DFT results

| Formula | Space group | Case | Functional | Remark | Result | measured |
|---|---|---|---|---|---|---|
| zirconium aluminum nitride (Zr3AlN) | Cmcm, No. 63 | - | r2SCAN meta-GGA | - | lattice constant a 3.373 Å; lattice constant b 11.55 Å; lattice constant c 8.986 Å; density 5.973 g/cm³; mean distance to the nearest neighbour 2.396 Å; mean distance from Al to its 8 nearest neighbours 2.915 Å | a = 3.369, b = 11.498, c = 8.982 Å (single crystal, single-crystal X-ray diffraction, on the paper's own axes) |
| intermetallic RuCo2Ni | P-6m2, No. 187 | - | SevenNet-l3i5 (machine-learned potential) | - | lowest optical phonon at the zone centre (negative if imaginary) 82.06 cm⁻¹ | - |
| intermetallic Co3Pt5 | P4/mmm, No. 123 | (110) face, 9.5 Å film | r2SCAN meta-GGA | - | calculated band gap 0.00 eV | - |
| ordered GaAs0.5Sb0.5 | P1, No. 1 | - | r2SCAN meta-GGA | - | calculated widest gap near the Fermi level 0.401 eV; calculated gap between filled and empty levels 0.401 eV | GaAs0.5Sb0.5 (alloy, F-43m): band gap 0.81 eV |
| chalcopyrite silver aluminum telluride | - | point defect In_Ag, 1 in 8 | HSE06 hybrid DFT | - | calculated widest gap near the Fermi level 0.632 eV; calculated gap between filled and empty levels 0.335 eV | undoped AgAlTe2 (chalcopyrite, I-42d): band gap 2.27 eV (300 K) |
| intermetallic TaRu3Co2Al4 | Amm2, No. 38 | - | r2SCAN meta-GGA | - | net magnetic moment 0.05 μB/atom | - |
| intermetallic WRu3 | I4/mmm, No. 139 | (100) face, 7.6 Å film | MACE-MPA-0 (machine-learned potential) | - | surface energy 2.85 J/m2 | - |
| intermetallic Ca3Ag8 | Im-3m, No. 229 | point defect In_Ag (6-fold site), 1 in 32 | r2SCAN meta-GGA | - | lattice constant a 9.939 Å; mean distance from the doped site to its 6 nearest neighbours 2.795 Å; change in volume per atom 0.464 % | - |
| intermetallic Ba3Zn3Ga | P-1, No. 2 | - | r2SCAN meta-GGA | - | lattice constant a 5.168 Å; lattice constant b 6.180 Å; lattice constant c 15.18 Å | - |
| Pd3Ge4 | R-3m | Cd substituting for Pd (next to 7 Ge and 1 Pd), 1 in 12 | HSE06 hybrid DFT | - | substitution energy 2.00 eV | - |
| PrMn2Ge2 | I4/mmm | (100) surface, 3.9 Å film | PBEsol+DMFT | - | largest lasting moment of a d shell in the paramagnet 3.142 μB; largest instantaneous moment of a d shell 3.377 μB | - |
| intermetallic TaCoNi | I4mm, No. 107 | (100) face, 4.7 Å film | DFT (PBEsol) | - | work function 4.36 eV | - |
| Al8N7P | Cm, No. 8 | neutral point defect Vac_N (site 6 of 7), 32-atom cell | HSE06 hybrid DFT | - | calculated gap between filled and empty levels 0.250 eV; net spin moment of the cell 1 μB; largest spin moment on one atom 0.090 μB | - |
| MnFe3Si4 | R3 | - | r2SCAN meta-GGA | - | density of states within about 0.4 eV of the Fermi level 0.547 states/eV per atom; spin polarisation near the Fermi level -55.79 %; largest spin moment on one atom 2.291 μB | - |
| zirconium copper gallium germanide (ZrCuGaGe) | P4/nmm, No. 129 | point defect Li_Cu, 1 in 8 | HSE06 hybrid DFT | - | substitution energy -0.07 eV | - |
| Sn2LaBi3Pb2O12 | R3 | - | MACE-MPA-0+D3(BJ) (machine-learned potential) | doubtful: the cell and its end members may not have kept one structure | energy of mixing from SnBi2PbO6 and SnLa2PbO6 in the R3 structure -1.724 meV/atom | - |
| CrCo5 | - | (100) film, about 7 Å thick ({110} on the underlying cubic axes), with Mn for the outermost Co | r2SCAN meta-GGA | doubtful | calculated band gap 0.00 eV | - |
| Ti3Fe5RuGe3 | Imm2 | - | PBEsol+DMFT | - | calculated band gap 0.00 eV | - |
| lanthanum scandium nickel phosphide (LaScNiP2) | P63mc, No. 186 | (10-10) face, 6.9 Å film | r2SCAN meta-GGA | - | work function 3.27 eV | - |
| ordered Hg0.5Zn0.5S | Cm, No. 8 | - | HSE06 hybrid DFT | - | lattice constant a 13.26 Å; lattice constant b 3.987 Å; lattice constant c 6.976 Å; density 6.028 g/cm³; mean distance to the nearest neighbour 2.403 Å; β of the conventional cell 99.62 ° | - |
| Au5Sn4 | I4/m | (001) surface, 4.1 Å film | DFT (PBEsol) | - | surface energy 0.71 J/m2 | - |
| NaGeP | P63mc, No. 186 | - | PET-OMAD-S (machine-learned potential) | - | lowest optical phonon at the zone centre (negative if imaginary) 50.26 cm⁻¹ | - |
| wolframite-type gallium niobate | - | point defect Mo_Nb, 1 in 8 | r2SCAN meta-GGA | - | net spin moment of the cell 1 μB; largest spin moment on one atom 0.562 μB | - |
| barium yttrium cobalt phosphide (BaYCo4P4) | P4/mmm, No. 123 | (101) face, 10.6 Å film | HSE06 hybrid DFT | - | density of states within about 0.2 eV of the Fermi level 0.290 states/eV per atom | - |
| iron niobium oxide (Fe2Nb2O7) | C2/m, No. 12 | (010) face, 8.1 Å film | HSEsol | doubtful: this k-mesh is coarse for a metal | electron affinity 3.40 eV | - |
| magnesium nickel phosphide (MgNiP) | P63/mmc, No. 194 | point defect S_P, 1 in 8 | PBEsol+DMFT | - | largest lasting moment of a d shell in the paramagnet 0.074 μB; largest instantaneous moment of a d shell 0.942 μB | - |
| intermetallic TaIrCoAl | R3m, No. 160 | neutral point defect Co_Ir, 32-atom cell | PBEsol+DMFT | - | largest lasting moment of a d shell in the paramagnet 1.577 μB; largest instantaneous moment of a d shell 1.880 μB | - |
| ordered Mg7In0.5Ga0.5 | P4/mmm, No. 123 | point defect Li_Ga, 1 in 4 | r2SCAN meta-GGA | - | lattice constant a 6.293 Å; lattice constant c 8.921 Å; mean distance from the doped site to its 12 nearest neighbours 3.151 Å; change in volume per atom 0.582 % | - |
| HfLi4Hg | C2/m | - | AM05 | - | density of states within about 0.4 eV of the Fermi level 0.565 states/eV per atom | - |
| K2PdF3Br | Amm2 | (010) surface, 9.9 Å film | r2SCAN meta-GGA | - | ionization energy 5.43 eV | - |
| intermetallic LaAuPb | Cmc21, No. 36 | point defect Ce_La, 1 in 8 | DFT (PBEsol) | - | substitution energy 0.64 eV | - |
| terbium oxytelluride | I4/mmm, No. 139 | - | r2SCAN meta-GGA | - | volume 19.3 Å³/atom | volume 19.32 Å³/atom (diffraction) |